Calculated properties

PbCl2 (lead chloride) (P4_2/mnm, #136), using the CaCl2 cell parameters / PBE / electron effective mass 0.56 m0
BaMgC2O6 (R-3m, #166) / PBEsol / static k value 9.5
CuPt-ordered In2AsSb (R3m) / LDA / cell volume per atom 30.7 Å³ per atom
Ga4AlN5 (I-4, #82) / MACE-MPA-0 (machine-learned potential) / elastic constant C44 151.0 GPa / Poisson's ratio (Voigt–Reuss–Hill average) 0.238 / estimated Vickers hardness (empirical correlation) 14.98 GPa / longitudinal wave velocity of the polycrystalline aggregate 7.286 km/s / shear sound speed (polycrystalline) 4.269 km/s / θ_D from the mean sound velocity 624.9 K
Nb4AsP3 (C2, #5), -0.8% (001) biaxial strain / PBEsol / a 4.700 angstrom / unit-cell parameter b 11.27 angstrom / lattice parameter c 4.753 angstrom / density ρ 7.119 g/cc / avg. NN distance r_NN 2.510 angstrom / minimum distance from As to its nearest neighbors 2.538 angstrom
HfZrTiSe6, sheet, -2.4% biaxial strain in its plane / PBE / work function Φ 5.26 eV
Na2NiAs2 (Cmcm) / PBE / DOS within ~0.2 eV of E_F 0.251 states/eV per atom
MgMn2O4 (magnesium manganite) (Fddd, #70) / MACE-MPA-0 (machine-learned potential) (remark: doubtful) / lowest zone-centre optic mode frequency (negative when imaginary) 121.8 cm^-1
InGaP2 (P3m1, #156), +2.4% (0001) biaxial strain / PET-MAD-S 1.6 (machine-learned potential) / elastic strain energy 12.54 meV/atom / average in-plane normal stress (+ tensile, − compressive) 3.510 GPa
GaBP2 (R3m, #160), -2% (0001) biaxial strain / PET-OMAD-S (machine-learned potential) / elastic strain energy 8.779 meV/atom / average in-plane normal stress (+ tensile, − compressive) -4.752 GPa
LuTaO4 (P-4m2), at 9 GPa / PET-MAD-S 1.6 (machine-learned potential) / cell volume per atom 10.6 Å³ per atom [expt.: LuTaO4 (P2/c) at ambient pressure: volume = 11.92 Å³/atom (diffraction)]
PbSi5N8 (R-3m), +4.5% biaxial strain in the (0001) plane, other dimensions held / PBEsol (remark: without LO-TO splitting) / highest phonon wavenumber at q = 0 (without LO–TO splitting) 762 cm^-1